formula & symmetry & system & functional & result & expt. \\
\hline
ordered WS$_{1.5}$Se$_{0.5}$ & Pm & - & PBE+D3(BJ) & length of lattice vector a 7.142 angstrom; lattice parameter b 3.188 angstrom; c-axis lattice parameter 9.659 angstrom; ρ 8.311 g/cm^3; mean nearest-neighbour distance 2.426 angstrom; conventional-cell β 99.50 deg & - \\
Mn$_2$VP$_2$O$_9$ & I4cm & - & PBE+U & length of lattice vector a 9.097 angstrom; c-axis lattice parameter 9.730 angstrom & - \\
ordered Sn$_{0.25}$Si$_{0.75}$O$_2$ & C2 & -1.5% (001) biaxial strain & PBEsol & length of lattice vector a 7.109 angstrom; lattice parameter b 7.071 angstrom; c-axis lattice parameter 7.240 angstrom; ρ 3.020 g/cm^3; mean nearest-neighbour distance 1.652 angstrom; distance from oxygen to the closest atom in its first coordination shell 1.619 angstrom & - \\
Ho$_3$Ni$_7$C$_2$ & R$\bar{3}$m & - & PBE & length of lattice vector a 5.094 angstrom; c-axis lattice parameter 20.86 angstrom & - \\
Sr2CuO3 & Immm & -0.75% uniaxial strain along [010] & r2SCAN & length of lattice vector a 3.520 angstrom; lattice parameter b 3.903 angstrom; c-axis lattice parameter 12.66 angstrom; ρ 5.474 g/cm^3; mean nearest-neighbour distance 2.141 angstrom; distance from copper to the closest atom in its first coordination shell 1.951 angstrom & Sr2CuO3 (Immm): a = 3.503, b = 3.916, c = 12.716 Å (diffraction, on the paper's own axes) \\
SnGeSSe$_3$ & Pm & +1.6% (001) biaxial strain & PBE+D3(BJ) & length of lattice vector a 6.459 angstrom; lattice parameter b 3.743 angstrom; c-axis lattice parameter 11.53 angstrom; ρ 5.485 g/cm^3; mean nearest-neighbour distance 2.601 angstrom; distance from germanium to the closest atom in its first coordination shell 2.493 angstrom & - \\
CoNiCu & P3m1 & - & PBE & length of lattice vector a 2.507 angstrom; c-axis lattice parameter 6.214 angstrom; ρ 8.894 g/cm^3; mean nearest-neighbour distance 2.475 angstrom & - \\
B4 magnesium selenide & - & - & PBEsol & length of lattice vector a 4.220 angstrom; c-axis lattice parameter 6.782 angstrom; ρ 3.280 g/cm^3; mean nearest-neighbour distance 2.569 angstrom; minimum Mg–neighbor distance d$_{min}$ 2.569 angstrom & a = 4.145, c = 6.723 Å (hexagonal); MgSe (rock salt, Fm-3m): density 4.2 g/cm³ \\
Mg$_2$ZnO$_3$ & I4/mmm & - & PBEsol & length of lattice vector a 2.996 angstrom; c-axis lattice parameter 12.68 angstrom; ρ 4.728 g/cm^3; mean nearest-neighbour distance 2.105 angstrom; distance from zinc to the closest atom in its first coordination shell 2.119 angstrom; maximum first-shell bond length around zinc 2.132 angstrom & - \\
Pd3Ni5Si8 & Cm & - & PBE & length of lattice vector a 10.74 angstrom; lattice parameter b 6.799 angstrom; c-axis lattice parameter 7.927 angstrom; ρ 6.513 g/cm^3; mean nearest-neighbour distance 2.335 angstrom; conventional-cell β 132.5 deg & - \\
ordered SnS$_{0.5}$Se$_{1.5}$ & C2/m & +1% (100) biaxial strain & PBE+D3(BJ) & length of lattice vector a 24.50 angstrom; lattice parameter b 3.839 angstrom; c-axis lattice parameter 6.640 angstrom; ρ 5.593 g/cm^3; mean nearest-neighbour distance 2.689 angstrom; distance from selenium to the closest atom in its first coordination shell 2.724 angstrom & - \\
VSnS$_4$ & - & two-dimensional crystal, uniaxial strain of +1% in the sheet plane, transverse to the shortest primitive vector & PBEsol & length of lattice vector a 3.390 angstrom; lattice parameter b 6.284 angstrom; mean nearest-neighbour distance 2.398 angstrom; distance between the outermost atomic planes 2.855 angstrom; distance from sulfur to the closest atom in its first coordination shell 2.360 angstrom; maximum first-shell bond length around sulfur 2.595 angstrom & - \\